First-principles data

Q: What does DFT-LDA give for a sheet of Sn3GeSe4 in Cm (2 layers) (remark: doubtful: the gap is so narrow that the bands may be crossed or inverted)?
A: The calculated energy band gap is 0.06 eV.

Q: What does DFT (PBE) give for a (11-20)-oriented surface of TaNbC in P3m1 (7.8 Å slab)?
A: The calculated energy band gap is 0.00 eV.

Q: What does rSCAN give for Al2InGa3N6 in P31m?
A: The calculated energy band gap is 2.66 eV.

Q: What does HSE06@PBE give for a sheet of SnSeS in P1 (2 layers)?
A: The calculated energy band gap is 1.72 eV.
In experiments on SnSeS (alloy, P-3m1), the band gap is 1.59 eV (nanostructure, diffuse reflectance).